Computed values

According to DFT-LDA, SiGe in C2/m (under -1% of biaxial strain in the (11-20) plane ({110} on the underlying cubic axes)) has a calculated width of the largest electronic gap close to EF of 0.397 eV and a calculated highest occupied to lowest unoccupied eigenvalue gap of 0.397 eV. Measurements on Si0.5Ge0.5 (alloy, amorphous) find an optical gap of 1.45 eV (film, hydrogenated a-Si,Ge:H, about 50 at.% Ge, glow discharge, Tauc plot).
At the GGA-PBEsol level, a V(Cd)⁰ center (site 1 of 2) in Cd2Zn2S3Se in P3m1 (32-atom cell) (remark: doubtful: the moment doesn't fit the electron count, so bands are partly filled on this k-mesh) shows a calculated width of the largest electronic gap close to EF of 1.273 eV and a calculated highest occupied to lowest unoccupied eigenvalue gap of 0.000 eV.
According to r2SCAN+D3(BJ), WSeTe in P63mc has a calculated width of the largest electronic gap close to EF of 0.931 eV and a calculated highest occupied to lowest unoccupied eigenvalue gap of 0.931 eV.
At the DFT-LDA level, a Ge(Sb) center in Na2AgSb in Cmcm (25% Ge) shows a calculated width of the largest electronic gap close to EF of 0.332 eV and a calculated highest occupied to lowest unoccupied eigenvalue gap of 0.000 eV.
At the r2SCAN meta-GGA level, a Ge(As) center in NbAsO5 in P4/nmm (1 in 4) (remark: doubtful) shows a calculated width of the largest electronic gap close to EF of 3.930 eV.
According to r2SCAN meta-GGA, a Li(Pb) center (site 6 of 6) in Pb6SSe3Te2 in P3m1 (1 in 18) has a calculated width of the largest electronic gap close to EF of 0.912 eV and a calculated highest occupied to lowest unoccupied eigenvalue gap of 0.000 eV.
At the TPSS level, an In(Zn) center (next to 4 Se) in MgZn3S2Se2 in P3m1 (1 in 12) (remark: doubtful: the moment doesn't fit the electron count, so bands are partly filled on this k-mesh) shows a calculated width of the largest electronic gap close to EF of 1.427 eV and a calculated highest occupied to lowest unoccupied eigenvalue gap of 0.000 eV.
According to GGA-PBE, an As(S) center in WSSe in P-3m1 (1 in 8) has a calculated width of the largest electronic gap close to EF of 0.408 eV and a calculated highest occupied to lowest unoccupied eigenvalue gap of 0.000 eV. Measurements on WSSe (P3m1) find an optical gap of 1.9 eV (film, 1 layer, 0 K, photoluminescence).
At the GGA-PBEsol level, a neutral Ga vacancy (site 2 of 2) in defect chalcopyrite CdGa2Te4 in I-4 (35-atom cell) shows a calculated width of the largest electronic gap close to EF of 0.464 eV and a calculated highest occupied to lowest unoccupied eigenvalue gap of 0.000 eV.
At the HSE03 level, a Pb(Sc) center (site 2 of 2) in Sc2GaAlN4 in I-4 (25% Pb) shows a calculated width of the largest electronic gap close to EF of 1.842 eV and a calculated highest occupied to lowest unoccupied eigenvalue gap of 0.000 eV.
According to r2SCAN+rVV10, Ge2Si3 in Cm (remark: doubtful: the k-points may have missed a band edge, or a crossing of bands) has a calculated width of the largest electronic gap close to EF of 0.727 eV and a calculated highest occupied to lowest unoccupied eigenvalue gap of 0.727 eV.
According to rev-vdW-DF2, a Cr(Mo) center (site 1 of 3) in WMo3S5Se3 in Cm (1 in 6) (remark: doubtful) has a calculated width of the largest electronic gap close to EF of 0.634 eV and a calculated highest occupied to lowest unoccupied eigenvalue gap of 0.634 eV.
According to GGA-PBE, a V(O)⁰ center (site 2 of 6) in MgCd2Zn3O6 in P3m1 (36-atom cell) has a calculated width of the largest electronic gap close to EF of 0.683 eV and a calculated highest occupied to lowest unoccupied eigenvalue gap of 0.683 eV.
At the B3LYP level, Ta2O5 in Pbam shows a calculated width of the largest electronic gap close to EF of 4.694 eV and a calculated highest occupied to lowest unoccupied eigenvalue gap of 4.694 eV. When Ta2O5 (phase not stated) is measured, the band gap is 4.0 eV (n-type).
According to GGA-PBEsol, an Al(Zn) center (site 4 of 4) in Zn3S2Se in R3 (1 in 12) has a calculated width of the largest electronic gap close to EF of 1.632 eV and a calculated highest occupied to lowest unoccupied eigenvalue gap of 0.000 eV.
At the r2SCANh level, CaPbMo2O8 in I-4 shows a calculated width of the largest electronic gap close to EF of 3.749 eV and a calculated highest occupied to lowest unoccupied eigenvalue gap of 3.749 eV.